tetragonal Pb3S2Se [I4/mmm, No. 139] | PET-OMAD-S (machine-learned potential) | formation energy -0.54 eV/atom
rock-salt ZnO [Fm-3m] | DFT (LDA) | volume 9.4 Å³/atom; vs experimental value: ZnO (P63mc): volume = 11.90 Å³/atom (293 K, diffraction)
AuCu3-type ScPd3 | DFT-PBE | lattice constant a 4.009 Å | density 9.388 g/cm³ | mean distance to the nearest neighbour 2.835 Å; vs experimental value: a = 3.969 Å (diffraction)
cubic Mn3Ge [Pm-3m, No. 221] | DFT-PBEsol | formation energy -0.06 eV/atom
trigonal KTlBr2 [P-3m1, No. 164] | PBE0@PBE | theoretical smallest direct gap 4.738 eV
ordered Hf0.5Ti0.5Se3, two-dimensional (2D) nanosheet, lattice fixed to that of HfTiS6 | DFT-PBE (remark: doubtful) | work function 5.06 eV
4H-carborundum [P6_3mc, No. 186] | Vashishta (force field) | volume 10.3 Å³/atom; vs experimental value: SiC (24-layer polytype, R3m): volume = 10.37 Å³/atom (diffraction)
SmO [Fm-3m] | PET-OMat-S (machine-learned potential) | bulk modulus 146 GPa
rhombohedral Ru2Cu5Al5 [R3, No. 146], (0001) in-plane biaxial strain of -2% | DFT-PBE | strain normal to the (0001) plane 1.496 %
orthorhombic Tl2NiAlF7 [Imma, No. 74] | DFT-r2SCAN | theoretical gap between filled and empty bands at the mesh's k-points, which can be wider than the band gap (0 if under 0.1 eV) 3.17 eV
WMoO6 [P4mm], +0.75% biaxial strain in the (001) plane | DFT-PBE | volume 14.5 Å³/atom
trigonal Pr2O3 (dipraseodymium trioxide) [P-3m1, No. 164], under uniaxial strain of -0.5% in the [0001] direction | DFT-PBEsol | mean transverse strain 0.125 %